First-principles data

Compound & Space group & Case & Functional & Remark & Result & experiment \\
\hline
monoclinic ordered In0.5Al0.5S & Cc & - & PBEsol & - & ρ_calc 3.713 g cm⁻³; mean NN distance 2.389 Å; cell parameter a 9.081 Å; b-axis length 8.976 Å; length of lattice vector c 6.047 Å; conventional-cell β 131.7 deg & - \\
WGe2 & I4/mmm & - & r²SCAN & without LO-TO splitting & highest Γ-point phonon frequency 272 1/cm & - \\
Cu2HgPbS4 & I-42m & - & PET-OMAD-S (machine-learned potential) & - & Hill-averaged shear modulus G_H 19.75 GPa; Young's modulus (Voigt–Reuss–Hill average) 53.80 GPa; elastic constant C11 79.79 GPa; elastic constant C12 56.27 GPa; elastic constant C13 57.98 GPa; elastic constant C33 80.05 GPa & - \\
cubic MgBa3O & Pm-3m & -1% biaxial strain in the (001) plane & HSE06 & - & average volume per atom 35.1 Å3/atom & - \\
orthorhombic Pd5Mg & Cmmm & +2.4% biaxial strain in the (001) plane & r²SCAN & - & cell parameter a 3.953 Å; b-axis length 12.15 Å; length of lattice vector c 3.804 Å; ρ_calc 10.11 g cm⁻³; mean NN distance 2.743 Å; minimum first-shell distance around Pd 2.743 Å & - \\
orthorhombic Al3PSb2 & Imm2 & +4.5% biaxial strain in the (001) plane & DD-r²SCANH & - & computed electronic band gap 1.34 eV & - \\
tetragonal MnBaAs & P4/nmm & - & SevenNet-0 (machine-learned potential) & doubtful: it relaxed to a cell whose proportions differ from the given one's by over 8% & average volume per atom 31.2 Å3/atom & - \\
Hg5S3Te2 & R3m & - & GAM & - & heat of formation 0.04 eV atom⁻¹ & - \\
Ga7N2P2As3 & R3m & +0.75% biaxial strain in the (0001) plane & PBEsol & - & computed electronic band gap 0.00 eV & - \\
GaIn4As3P2 & R3m & - & HSEsol & - & computed electronic band gap 0.58 eV & - \\
orthorhombic Ag2WNbTa2 & Cmmm & - & HSE12s & - & computed electronic band gap 0.00 eV & - \\
LaMgPtGe2 & I-4m2 & - & r²SCAN & - & average volume per atom 20.0 Å3/atom & - \\
trigonal NaKSbH & P3m1 & - & r²SCAN & - & computed electronic band gap 1.31 eV & - \\
chalcopyrite silver indium diselenide & - & - & PBEsol & - & average volume per atom 27.3 Å3/atom & volume 27.27 Å³/atom (diffraction) \\
hexagonal Ca6SeS5 & P-62m & - & r²SCAN & - & heat of formation -2.36 eV atom⁻¹ & - \\
NaLi3Sr2S4 & Cm & - & PBEsol & - & heat of formation -1.62 eV atom⁻¹ & - \\